Simulation summary

## Pt<sub>3</sub>Cu<sub>2</sub>La [Cmmm]
HSE results
calculated band gap: 0.00 eV

## HfN2O6F2 [P-3m1]
rVV10 results
remark: doubtful: two programs disagree under rVV10; without LO-TO splitting
top optical phonon: 1080 cm⁻¹

## InHf<sub>4</sub>B<sub>2</sub>P [P-6m2]
optB88-vdW results
energy of formation: -0.70 eV per atom

## AlAu<sub>2</sub>Ca [P6<sub>3</sub>/mmc]
PET-OMat-S (machine-learned potential) results
shear modulus (Hill average): 31.04 GPa
Young's modulus (Hill average): 78.26 GPa
elastic constant C11: 130.8 GPa
elastic constant C12: 60.58 GPa
elastic constant C13: 33.53 GPa
elastic constant C33: 49.19 GPa

## Zn2CdAl2Se6 [P1]
GGA-PBEsol results
volume: 24.5 Å³ per atom

## V<sub>2</sub>CGe MAX phase, shear strain of +3.38% between the [1-100] and [11-20] directions
r²SCAN+SOC results
calculated band gap: 0.00 eV
measured: unstrained V2CGe (MAX phase, P63/mmc): band gap = 0 eV (a metal, no gap)

## ClLuO4Sb2 [#123], +2.4% equibiaxial strain in (100), other strain components zero
HSE results
calculated band gap: 1.79 eV

## SnS [P6<sub>3</sub>mc], keeping the SnSe lattice
r²SCAN+rVV10 results
mean distance to the nearest neighbour: 2.646 Å
mean distance from the S site to its 3 nearest neighbours: 2.646 Å

## Ga<sub>2</sub>ZnMgSr [I-4m2], pressurized to 4 GPa
PET-OMat-S (machine-learned potential) results
lowest optical phonon at the zone centre (negative if imaginary): 92.89 cm⁻¹

## MgCdSSe [P3m1], at 3 GPa
MACE-MPA-0 (machine-learned potential) results
volume: 25.3 Å³ per atom

## Sc<sub>4</sub>GeO<sub>8</sub> [C2/m], keeping the Ga<sub>4</sub>GeO<sub>8</sub> lattice
GGA-PBEsol results
remark: without LO-TO splitting
top optical phonon: 772 cm⁻¹

## ZnHgBeS<sub>3</sub> [P3m1]
r²SCAN results
mean lattice thermal conductivity at 300 K: 2.397 W/(m K)
lattice thermal conductivity across the c axis at 300 K: 3.129 W/(m K)
lattice thermal conductivity along the c axis at 300 K: 0.932 W/(m K)
mean lattice thermal conductivity at 300 K with a single isotope of each element: 2.456 W/(m K)

## BiBaO<sub>2</sub>I [I4mm]
GW (G₀W₀@r²SCAN) results
calculated smallest direct gap: 3.675 eV

## Al<sub>4</sub>GaPAs<sub>4</sub> [Imm2], pressurized to 6 GPa
GGA-PBEsol results
calculated smallest direct gap: 1.274 eV

## SnTiO<sub>4</sub> [I4<sub>1</sub>/amd]
HSE results
density: 5.320 g/cm³
mean distance to the nearest neighbour: 1.834 Å
lattice constant a: 6.608 Å
lattice constant c: 6.594 Å
mean distance from the Ti site to its 8 nearest neighbours: 2.588 Å

## ordered Ba<sub>0.25</sub>Ca<sub>0.75</sub>Ge<sub>2</sub> [R32], ε_[0001] = -4.5%, uniaxial
HISS results
volume: 24.0 Å³ per atom

## tetragonal zircon BiVO4 [I41/amd], +1.6% uniaxial strain along [100]
HSE results
volume: 14.4 Å³ per atom
measured: unstrained BiVO4 (I41/amd): volume = 14.63 Å³/atom (diffraction)

## Gd<sub>4</sub>O<sub>4</sub>SeS [C2/m]
r²SCAN results
bulk modulus: 117 GPa

## AgAl3As2Te2 [P-4m2]
r²SCAN results
hole mass (harmonic mean over directions): 0.657 m_e

## LaFrO<sub>2</sub> [P6<sub>3</sub>/mmc], keeping the FrYO<sub>2</sub> lattice
r²SCAN results
static permittivity: 15.6

## Hf<sub>2</sub>SrBa<sub>2</sub>O<sub>7</sub> [I4/mmm]
r²SCAN results
remark: doubtful
hole mass (harmonic mean over directions): 1.583 m_e

## CuAgS [P6<sub>3</sub>/mmc]
vdW-DF-cx results
remark: doubtful: it relaxed to a cell whose proportions differ from the given one's by over 8%; without LO-TO splitting
top optical phonon: 242 cm⁻¹

## Ba<sub>2</sub>LiSbO [P4/mmm]
r²SCAN results
volume: 27.4 Å³ per atom

## InZnHf<sub>4</sub>N<sub>2</sub> [P-6m2]
r²SCAN+rVV10+SOC results
density of states within about 0.2 eV of the Fermi level: 0.308 states/eV per atom